First-principles data

| Compound | Space group | System | Method | Remark | Result | experiment |
|---|---|---|---|---|---|---|
| TiTaO4 | Pmn21 | (011) slab | r2SCAN | - | surface energy 0.9 J/m2 | - |
| Ga3AlAs4 | P3m1 | - | HSE06 | - | theoretical least direct gap 1.51 eV; theoretical band gap with spin-orbit coupling 1.39 eV | Ga0.75Al0.25As (alloy, F-43m): band gap 1.81 eV (film, 300 K, direct, reflectivity) |
| Sc2WB6 | R-3m | temperature: 600, bands: hse06, doping: 20 | Boltzmann transport at a constant relaxation time (r2SCAN's bands fitted to HSE06's, with spin-orbit coupling) | - | Seebeck coefficient with 10²⁰ electrons per cm³ at 600 K from the bands alone -42 μV/K; conductivity mass with 10²⁰ electrons per cm³ at 600 K 0.15 mₑ; complexity factor with 10²⁰ electrons per cm³ at 600 K 15.1; Seebeck coefficient with 10²⁰ holes per cm³ at 600 K from the bands alone -40 μV/K; conductivity mass with 10²⁰ holes per cm³ at 600 K 0.33 mₑ; complexity factor with 10²⁰ holes per cm³ at 600 K 2.3 | - |
| ordered ZnHf0.5Ti0.5N2 | Pc | - | r2SCAN | - | electronic permittivity by r2SCAN 8.74 | - |
| K5Sr2O2 | P4/mmm | - | r2SCAN | - | volume 51 Å³/atom | - |
| ZnGaNOF6 | P3 | - | BSE on r2SCAN | - | linear dichroism of the N K edge 25.63 Mb; depth of the N K edge's first peak under the conduction band by the Bethe-Salpeter equation 8.3 eV | - |
| ordered In0.5Al0.5P | P-4m2 | temperature: 300 | r2SCAN+rVV10 | - | lattice thermal conductivity along c at 300 K by the Boltzmann equation in r2SCAN 28.95 W/(m K) | - |
| ThCr2Si2-type LaCo2Si2 | I4/mmm | - | r2SCAN | - | volume 16 Å³/atom | volume 16.27 Å³/atom (diffraction) |
| Cu2CoAlO4 | P-3m1 | (10-10) surface, no spin | r2SCAN | - | ionization energy 4.9 eV | - |
| Na4Li2GeSbS2 | I4/mmm | - | r2SCAN | - | width of the clear window above the lowest plasmon 0.08 eV; width of the hyperbolic range of photon energy 2.57 eV; chroma C* 11; lightness L* 79; redness a* -2; yellowness b* 11 | - |
| Ti5Sb3 | P63/mcm | (11-20) surface | r2SCAN | perhaps lowered by a distortion | surface energy 1.1 J/m2 | - |
| ordered PdTe0.5Se0.5 | P-6m2 | - | r2SCAN | - | bulk modulus 112 GPa | - |
| yttrium digermanate | C2/m | - | HSE06 | - | volume 14 Å³/atom | Y2Ge2O7 (P41212): volume 13.02 Å³/atom (diffraction) |
| Pd6AuSb | Fm-3m | - | r2SCAN | - | density 12.55 g/cm³; energy above competing phases 0 meV/atom; cohesive energy 4.09 eV/atom; states at Fermi level 0.60 per eV per atom | - |
| Al2CTe | Pna21 | - | HSEsol | - | net magnetic moment 0.0 μB/atom | - |
| Mg2ZnO3 | Immm | temperature: 300 | Boltzmann equation in PET-MAD, on a structure that the potential relaxed and DFT didn't | - | share of the lattice thermal conductivity that is tunnelling between modes at 300 K by the Boltzmann equation in a learned potential 4.00 %; share of the heat-carrying phonons' scattering that is by four-phonon collisions at 300 K by the Boltzmann equation in a learned potential 8.0 %; free path beyond which half of the heat is carried at 300 K by the Boltzmann equation in a learned potential 66.5 nm; lattice thermal conductivity along a at 300 K by the Boltzmann equation in a learned potential 16.29 W/(m K); lattice thermal conductivity along b at 300 K by the Boltzmann equation in a learned potential 14.26 W/(m K); lattice thermal conductivity along c at 300 K by the Boltzmann equation in a learned potential 13.83 W/(m K) | - |
| Ga3Al4 | R-3m | spin-orbit: if heavy | isotropic Eliashberg theory in r2SCAN | - | superconducting temperature by isotropic Eliashberg theory 3.4 K | - |
| MgPo | P63mc | (11-20) surface | r2SCAN+rVV10 | - | surface energy 0.3 J/m2 | - |
| Sr3Ta2O8 | C2/c | (110) slab | r2SCAN | - | surface energy 0.6 J/m2 | - |
| SrBi2O4 | C2/m | - | r2SCAN with the gap of HSE06, with independent particles | - | film's extinction coefficient k at 193 nm 1.18; film's refractive index n at 193 nm 2.23 | - |
| CuAu-ordered Ga0.5Al0.5N | - | temperature: 300 | Boltzmann equation in r2SCAN | - | mean lattice thermal conductivity at 300 K by the Boltzmann equation in r2SCAN 145.18 W/(m K); lattice thermal conductivity in r2SCAN at 300 K in the worst direction 118.6 W/(m K); ratio of the best direction's lattice thermal conductivity to the worst's at 300 K by the Boltzmann equation in r2SCAN 1.34; mean width of the phonons, as a share of their frequency, at 300 K by the Boltzmann equation in r2SCAN 0.33 %; share of the lattice thermal conductivity that is tunnelling between modes at 300 K by the Boltzmann equation in r2SCAN 0.04 % | - |
| CaHf5TiTaCo7Sb7As | R3m | - | PBEsol | - | density 9.82 g/cm³ | - |
| ordered Mg0.5Cd0.5Sb2 | F222 | temperature: 900, bands: hse06, carriers: electrons, doping: 19 | strained cells' stresses (r2SCAN+rVV10) | - | longitudinal modulus, as AMSET was given it 56 GPa | - |
| arsenic(III) selenide | C2/m | - | AMSET without the carriers' screening of phonons (r2SCAN's bands fitted to HSE06's, with spin-orbit coupling) | - | share of polar phonons in the pure crystal's scattering of holes at 300 K 88 %; ratio of the best axis's peak power factor with holes at 300 K by AMSET to the worst axis's at that doping 4.2; peak power factor with holes at 300 K by AMSET along the best axis 29.1 μW/(cm K²); conductivity with 10¹⁹ holes per cm³ at 300 K by AMSET 42 S/cm; mobility with 10¹⁹ holes per cm³ at 300 K by AMSET 26 cm²/(V s) | - |